Calculated properties

With DD-RSH-CAM with spin-orbit coupling, we obtain for rhombohedral zinc phosphorus triselenide (Zn2P2Se6) (R-3) a theoretical band gap of 2.55 eV.
With DFT-HSE06, we obtain for tetragonal Zn4RbAsP2 (P4/mmm) a theoretical band gap of 0.96 eV.
Calculations on ZnIn2Se4 (I-4) with DFT-HSE06 yield a theoretical band gap of 1.95 eV. As measured, it has a band gap of 1.82 eV.
Calculations on SrTeO3 (P21/m) with DFT-HSE06 yield a theoretical band gap of 3.09 eV.
With DFT-r2SCAN, we obtain for rhombohedral InZn4Cu3Pd2 (R-3m) a theoretical band gap of 0.00 eV.
With DFT-HSE06, we obtain for KGe2SbTe4 (R-3m) a theoretical band gap of 1.13 eV.
Calculations on monoclinic AgI3 (Cm) with DFT-HSE06 yield a theoretical band gap of 0.75 eV.
Calculations on triclinic In2CuSe3I (P1) with DFT-HSE06 yield a theoretical band gap of 1.55 eV.
Calculations on Ga(NH2)F2 (C2/m) with HSE06+D3 yield a theoretical band gap of 6.54 eV.
With r2SCAN+rVV10, we obtain for rhombohedral ScCsTe2 (R-3m) a theoretical band gap of 1.07 eV.
Calculations on molybdenite (molybdenum disulfide) (P6_3/mmc) with DFT-HSE06 yield a theoretical band gap of 1.47 eV.
Calculations on rhombohedral Y2CO (R-3m) with DFT-HSE06 yield a theoretical band gap of 0.37 eV.
Calculations on monoclinic Ga2GeO5 (C2/c) with DFT-HSE06 yield a theoretical band gap of 3.95 eV.
Calculations on hexagonal lithium iodide (LiI) (P6_3mc) with GW (G₀W₀@r2SCAN) yield a theoretical band gap of 6.80 eV. Measurements on LiI (P63mc) find an optical gap of 6.12 eV (film, exciton spectrum).
With DFT-HSE06, we obtain for orthorhombic barium tantalum oxynitride (BaTaO2N) (Pmc2_1) a theoretical band gap of 2.63 eV. Experiment gives BaTaO2N (perovskite, Pm-3m) an optical gap of 1.9 eV (powder, 298 K, diffuse reflectance onset).
Calculations on Y3Th12P16 (Im-3m) with DFT-r2SCAN yield a theoretical band gap of 0.00 eV.
Calculations on monoclinic TiLi4GeO6 (C2/m) with DFT-r2SCAN yield a theoretical band gap of 3.69 eV.
With DFT-HSE06, we obtain for rhombohedral WTl3O3F3 (R3) a theoretical band gap of 4.31 eV.
Calculations on rhombohedral TaCsB6O12 (R-3) with DFT-HSE06 yield a theoretical band gap of 6.43 eV.
Calculations on rhombohedral BaHfB2O6 (R-3c) with DFT-r2SCAN yield a theoretical band gap of 5.40 eV.
With r2SCAN+rVV10, we obtain for Y3IrI3 (P21/m) a theoretical band gap of 0.00 eV.
With DFT-HSE06, we obtain for orthorhombic AlInTe2 (Pmn2_1) a theoretical band gap of 1.37 eV.
Calculations on Nb6HgIn (Pm-3) with DFT-PBEsol yield a theoretical band gap of 0.00 eV.
With HSE06+D3, we obtain for orthorhombic iodine monobromide (IBr) (Cmcm) a theoretical band gap of 2.39 eV.
Calculations on rhombohedral Sc3CoO6 (R3) with r2SCAN+rVV10 yield a theoretical band gap of 2.13 eV.
With DFT-HSE06, we obtain for CaCO3 (P-1) a theoretical band gap of 6.82 eV.
Calculations on trigonal PbB2O3F2 (P31m) with DD-r2SCANH with spin-orbit coupling yield a theoretical band gap of 7.67 eV.
Calculations on hexagonal Hf2N2S (P6_3/mmc) with DFT-HSE06 yield a theoretical band gap of 1.77 eV.
With DFT-HSE06, we obtain for rhombohedral Ta4In2O11 (R-3c) a theoretical band gap of 1.68 eV.
With DFT-r2SCAN, we obtain for trigonal BiTe2 (P-3m1) a theoretical band gap of 0.00 eV.
Calculations on Pb2SnF6 (P21/c) with r2SCAN+rVV10 yield a theoretical band gap of 3.90 eV.
With DFT-HSE06, we obtain for K2InBrCl2 (Immm) a theoretical band gap of 3.52 eV.